| compound | symmetry | case | functional | remark | result | expt. |
|---|---|---|---|---|---|---|
| Ba2SnTiO6 | P4/mmm | +1.5% shear strain between [100] and [001] | optB88-vdW | - | hole mass (harmonic mean over directions) 1.134 m_e | - |
| CdLaLi2 | #225 | - | MACE-MPA-0 (machine-learned potential) | - | bulk modulus 23 GPa | - |
| PdTiSi2 | #31 | -0.5% [001] uniaxial strain | GGA-PBEsol | - | longest distance from Si to its first shell of neighbours 3.230 Å; mean transverse strain 0.162 % | - |
| MoNbTa2P4 | #6 | - | PET-OMat-S (machine-learned potential) | - | volume 15.9 Å³ per atom | - |
| ZrSi4C5 | Imm2 | - | GGA-PBE | - | volume 11.6 Å³ per atom | - |
| Zn3CdS2Se2 | #156 | - | GGA-PBEsol | - | calculated band gap 0.60 eV | - |
| Rh3Ir3HfAs4 | #38 | -2% isotropic strain within the (100) plane | GGA-PBE | - | volume 15.7 Å³ per atom | - |
| WSe3 | Pm-3m | - | r²SCAN | - | density of states within about 0.2 eV of the Fermi level 0.667 states/eV per atom | - |
| VTiGe2 | #25 | - | revPBE | - | density of states within about 0.2 eV of the Fermi level 0.665 states/eV per atom; mean Fermi velocity 3.939 10⁵ m/s | - |
| GaSbSeTe2 | #44 | - | PBE+D3 | doubtful | density of states within about 0.2 eV of the Fermi level 0.343 states/eV per atom | - |
| PbInPt5 | #123 | - | BLYP | - | density of states within about 0.2 eV of the Fermi level 0.446 states/eV per atom | - |
| CdI2-type MgBr2 | P-3m1 | +1% biaxial strain in the (0001) plane, other dimensions held | PBE+D3(BJ) | - | energy relative to the unstrained cell 1.064 meV/atom; mean in-plane stress, positive in tension 0.740 GPa | - |
| Hg6CdSe3Te4 | #160 | - | PET-OMat-S (machine-learned potential) | - | volume 34.2 Å³ per atom | - |
| Sn2Mo2S3Te5 | Pm | - | r2SCAN+D3(BJ) | - | volume 26.3 Å³ per atom | - |
| Zr2CaBaO6 | #44 | with the lattice vectors of BaCaTi2O6 | RPBE | - | electron effective mass 0.91 electron masses | - |
| ordered CoGe0.25Si0.75 | #146 | +0.75% isotropic strain within the (0001) plane | GFN1-xTB (tight binding) | - | energy relative to the unstrained cell 1.084 meV/atom; mean in-plane stress, positive in tension 1.923 GPa | - |
| Ga2Ag2SeS3 | #1 | 50% unlike-species pairs, P1 ordering | LAK | doubtful: it includes the strain energy of another functional's geometry | energy relative to the C2 order 179.1 meV/atom | - |
| eta2-CuAl | - | +2.4% [001] uniaxial strain | LDA | - | volume 13.3 Å³ per atom | unstrained CuAl (C2/m): volume 14.03 Å³/atom (diffraction) |
| rutile SnO2 | #136 | at 5 gigapascals | rigid-ion Morse (force field) | - | volume 11.7 Å³ per atom | SnO2 (P42/mnm) at ambient pressure: volume 11.97 Å³/atom (diffraction) |
| MnSe2 | #227 | with the lattice vectors of MnS2 | GGA-PBE | - | bulk modulus 62 GPa | unstrained MnSe2 (Pa-3): bulk modulus 56.1 GPa (powder, synchrotron X-ray diffraction in a diamond-anvil cell) |
| NaLiTe | P4/nmm | - | r²SCAN | - | elastic constant C13 15.54 GPa; elastic constant C33 42.57 GPa; elastic constant C44 15.72 GPa; Poisson's ratio (Hill average) 0.237; longitudinal speed of sound in a polycrystal 3.632 km/s; transverse speed of sound in a polycrystal 2.134 km/s | - |
| SnPbS2 | #8 | -4.5% isotropic strain within the (010) plane | GGA-PBEsol | - | energy relative to the unstrained cell 37.67 meV/atom; mean in-plane stress, positive in tension -5.665 GPa | - |
| SnMgO2 | #99 | - | PBE+D3(BJ) | - | lattice constant a 3.932 Å; lattice constant c 13.16 Å; density 4.284 g/cm³; mean distance to the nearest neighbour 2.102 Å; shortest distance from Sn to its first shell of neighbours 2.248 Å; longest distance from Sn to its first shell of neighbours 2.282 Å | - |
| CuAu-I-type MnPt | - | - | GGA-PBE | - | lattice constant a 2.795 Å; lattice constant c 3.741 Å; density 14.20 g/cm³; mean distance to the nearest neighbour 2.721 Å; shortest distance from Mn to its first shell of neighbours 2.721 Å; longest distance from Mn to its first shell of neighbours 2.795 Å | a = 2.83 Å (β', CuAu I type (L1_0), primitive tetragonal cell) |